First-principles data

Within BLYP, cubic HfRhAgSn (F4̄3m) is found to have a volume per atom of 19.3 Å3/atom. orthorhombic MgNi₂O₃ (Immm) was studied in r2SCAN, where its ΔE_f equals -1.78 eV/atom. W2PtCo2Si4 (P3m1) was studied in r2SCAN, where its volume per atom equals 14.5 Å3/atom. rhombohedral ScCu₂TaO₆ (R3) was studied in PBEsol (remark: doubtful), where its volume per atom equals 10.8 Å3/atom. Within PET-OMat-S (machine-learned potential), rhombohedral ordered Hg₀.₅Mg₀.₅Se (R3m) is found to have a volume per atom of 28.8 Å3/atom. RuGa2 (Fddd) (on the lattice of FeGa2) was studied in optB86b-vdW, where its theoretical min. direct gap equals 1.213 eV. Within r2SCAN, cubic Mg₂GeO₄ (Fd3̄m) (pressurized to 5 GPa) is found to have a volume per atom of 9.7 Å3/atom. In experiments on Mg2GeO4 (Fd-3m) at ambient pressure, the volume is 10.01 Å³/atom (diffraction). double perovskite Sr₂TiMoO₆ (Fm3̄m) was studied in LAK, where its density of electronic states g(E) within roughly 0.2 eV on either side of the Fermi level equals 0.368 states/eV per atom. Within r2SCAN, rhombohedral Sr₂LaTaO₆ (R3̄) (using the Ba₂LaTaO₆ cell parameters) is found to have a bulk modulus B_0 of 99 GPa. Within r2SCAN, SnGePb10 (P3m1) is found to have a volume per atom of 39.7 Å3/atom. monoclinic MnFe₄Pt₃ (Pm) ((001)-plane biaxial strain: +1%) was studied in HSE06, where its net magnetization equals 0.00 Bohr magnetons per atom. orthorhombic Mg₃P₂O₈ (Cmce) (under biaxial strain of +2% in the (001) plane, other dimensions fixed) was studied in PET-MAD-S 1.6 (machine-learned potential), where its strain energy E_s equals 6.606 meV/atom and its mean in-plane stress σ_∥ (positive = tensile) equals 4.969 GPa.